According to BLYP, Bi2RuFeO6 (space group Cm, #8) (remark: doubtful: it includes the strain energy of another functional's geometry) has a formation energy of -1.01 eV per atom.
At the DFT (PBEsol) level, CoFe8Ni3 (space group P2/m, #10) shows a formation energy of 0.04 eV per atom.
At the WC level, Co2Al2Ge (space group P-3m1) (remark: doubtful: it includes the strain energy of another functional's geometry) shows a formation energy of -0.45 eV per atom.
According to GAM, Ti3TaMg2C2 (space group P3m1, #156) has a formation energy of -0.15 eV per atom.
At the DFT (r2SCAN) level, In5GeS4 (space group I4/m, #87) shows a formation energy of -0.49 eV per atom.
At the hybrid DFT (HSE06) level, Ti6Co5Ir (space group Immm) (remark: doubtful: it includes the strain energy of another functional's geometry) shows a formation energy of -0.67 eV per atom.
At the PET-OMAD-S (machine-learned potential) level, Na2SrCdSb2 (space group P-4m2, #115) shows a formation energy of -0.48 eV per atom.
At the SG4 level, Zr2GeAs3 (space group P-4m2) shows a formation energy of -0.91 eV per atom.
According to PET-OMat-S (machine-learned potential), ZrPdGa (space group P6_3/mmc, #194) has a formation energy of -0.75 eV per atom.
At the r2SCAN-L level, SrAg2Te2 (space group P-3m1, #164) shows a formation energy of -0.83 eV per atom.
At the optPBE-vdW level, Ti3Ru2Mg3 (space group P-62m, #189) shows a formation energy of -0.20 eV per atom.
According to DFT (r2SCAN), MnCo2Tl3 (space group P4/mmm, #123) has a formation energy of 0.58 eV per atom.
According to hybrid DFT (HSE06), Ni2BiCuIn8 (space group P422, #89) has a formation energy of -0.04 eV per atom.
At the MS-PBEl level, Pd3NiAu2 (space group P4/mmm, #123) (spins ferromagnetic) (remark: doubtful: it includes the strain energy of another functional's geometry) shows a formation energy of -0.07 eV per atom.
According to revTPSS, Cs2Se5 (space group C2/m, #12) has a formation energy of -0.66 eV per atom.
According to DFT (r2SCAN), HgAlBSnO6 (space group R3) (remark: doubtful: it includes the strain energy of another functional's geometry) has a formation energy of -1.92 eV per atom.
At the DFT (r2SCAN) level, NiAuPd3Ag (space group P-6m2, #187) shows a formation energy of 0.14 eV per atom.
According to hybrid DFT (HSE06), TlHF2 (space group P63/mmc) has a formation energy of -1.77 eV per atom.
According to SCAN, Zr5TaSi4 (space group P4/m) (remark: doubtful: it includes the strain energy of another functional's geometry) has a formation energy of -0.88 eV per atom.
At the DFT (PBEsol) level, HgZnS2 (space group P6_3mc, #186) shows a formation energy of -0.46 eV per atom.
Measurements on ZrTiO4 (orthorhombic alpha-PbO2 type, disordered, Pbcn) find a formation enthalpy of -2015 kJ/mol (powder, 298 K, oxide-melt solution calorimetry with tabulated oxide enthalpies). At the MS0 level, zirconium titanate (space group I-4m2, #119) shows a formation energy of -3.48 eV per atom.
According to DFT (LDA), AuC6F5 (space group Cmcm) (remark: doubtful: it includes the strain energy of another functional's geometry) has a formation energy of -0.68 eV per atom.
According to DFT (PBEsol), Al4As3Sb (space group P-4m2, #115) has a formation energy of -0.33 eV per atom.
According to DFT (PBEsol), Fe7InAl4 (space group P-3m1, #164) has a formation energy of -0.13 eV per atom.
According to DFT (PBEsol), Cu5Zn4Al (space group P4/mmm, #123) has a formation energy of -0.13 eV per atom.
According to PET-OMat-S (machine-learned potential), FeCo3Pt (space group P21/m) has a formation energy of -0.05 eV per atom.
At the TM level, AgGeSeF (space group P4/nmm, #129) (remark: doubtful: the cell isn't fully relaxed) shows a formation energy of -0.75 eV per atom.
At the DFT (PBEsol) level, BaPdSi (space group P213) shows a formation energy of -0.77 eV per atom.
According to DFT (r2SCAN), ZrMoSi2C4 (space group P3m1) (P3m1 order with 10% unlike pairs) has a formation energy of 0.00 eV per atom.
According to DFT (r2SCAN), SnSeS (space group P4/mbm, #127) has a formation energy of -0.20 eV per atom.
Experimentally, CuAl (η2, C2/m) has a formation enthalpy of -39.9 kJ/mol. According to DFT (r2SCAN), CuAl (space group R-3m, #166) has a formation energy of -0.12 eV per atom.
At the hybrid DFT (HSE06) level, MgAlInGeO6 (space group R3, #146) shows a formation energy of -2.31 eV per atom.